{"formula": "CuZn2Al", "sg": "Pmm2", "xc": "optB88-vdW", "cell volume per atom [A^3/atom]": 14.2}
{"formula": "TaVIr2O8", "sg": "Immm", "xc": "DFT (r2SCAN)", "theoretical density [g/cm3]": 9.537, "average nearest-neighbour interatomic distance [Å]": 1.971, "lattice parameter a [Å]": 6.185, "b-axis length [Å]": 6.446, "lattice parameter c [Å]": 6.501, "avg. NN distance at the Ta site (6 neighbors) [Å]": 1.984}
{"formula": "MoIr3", "sg": "P63/mmc", "xc": "vdW-DF-C09", "remark": "doubtful", "electronic density of states near the Fermi level (within about 0.2 eV) [states/eV per atom]": 0.684}
{"formula": "Ba2SrIn2AsP3", "sg": "Cm", "xc": "r2SCAN+D3(BJ)-ATM+SOC", "remark": "doubtful: it includes the strain energy of another functional's geometry", "formation energy per atom [eV atom⁻¹]": -1.02}
{"formula": "SiTeS", "sg": "Ima2", "xc": "rVV10", "remark": "doubtful: the cell and its end members may not have kept one structure", "mixing enthalpy with respect to Ibam SiS2 and Ibam SiTe2 [meV/atom]": 32.57}
{"formula": "niobium tetrafluoride (NbF4)", "sg": "I4/mmm", "case": "+1% uniaxial strain parallel to [100]", "xc": "r2SCAN+rVV10", "lattice parameter c [Å]": 7.794, "theoretical density [g/cm3]": 4.309, "average nearest-neighbour interatomic distance [Å]": 1.942, "min. F–1NN distance [Å]": 1.874, "maximum first-shell bond length around fluorine [Å]": 2.055, "avg. transverse strain εT [%]": -0.042, "expt.": "unstrained NbF4 (I4/mmm): a = 4.081, c = 8.162 Å (powder X-ray diffraction); unstrained NbF4 (tetragonal, I4/mmm): density = 4.13 g/cm³ (X-ray density)"}
{"formula": "Ga3N2As", "sg": "P3m1", "case": "ε_biax = +2% in the (10-10) plane, all other strains zero", "xc": "DFT (r2SCAN)", "electronic density of states near the Fermi level (within about 0.4 eV) [states/eV per atom]": 0.087, "E_strain [meV/atom]": 10.58, "average in-plane stress (tensile positive) [GPa]": 5.450}
{"formula": "Cd2Hg2ZnSe5", "sg": "R3m", "case": "(10-10) in-plane biaxial strain of +2.4%", "xc": "BEEF-vdW", "remark": "without LO-TO splitting", "top zone-centre optical mode [cm-1]": 191}
{"formula": "MgCd2Zn3Se6", "sg": "P3m1", "xc": "DFT-PBEsol", "cell volume per atom [A^3/atom]": 24.8}
{"formula": "HfTiAl4", "sg": "F-43m", "xc": "PET-MAD-S 1.6 (machine-learned potential)", "formation energy per atom [eV atom⁻¹]": -0.44}
{"formula": "YScIn2N4", "sg": "P4/mmm", "case": "+3.6% biaxial strain in the (001) plane, other dimensions held", "xc": "DFT (r2SCAN)", "remark": "without LO-TO splitting", "top zone-centre optical mode [cm-1]": 499}
{"formula": "LaCaAuAg", "sg": "F-43m", "xc": "hybrid DFT (HSE06)", "cell volume per atom [A^3/atom]": 26.2}
{"formula": "Li2HgSnSeTe3", "sg": "Cm", "xc": "DFT (r2SCAN)", "cell volume per atom [A^3/atom]": 31.2}
{"formula": "SnPtS2Se2", "sg": "P-3m1", "case": "ε_biax = +2% in the (0001) plane, all other strains zero", "xc": "rev-vdW-DF2", "frequency of the lowest Γ-point optical mode (negative values denote imaginary frequencies) [cm-1]": 26.74}
{"formula": "HfZrV10", "sg": "C2/m", "xc": "MS1", "electronic density of states near the Fermi level (within about 0.4 eV) [states/eV per atom]": 1.611}
{"formula": "PtNO2F6", "sg": "Cmmm", "case": "at p = 1.5 GPa", "xc": "r2SCAN+D3(BJ)", "cell volume per atom [A^3/atom]": 12.0}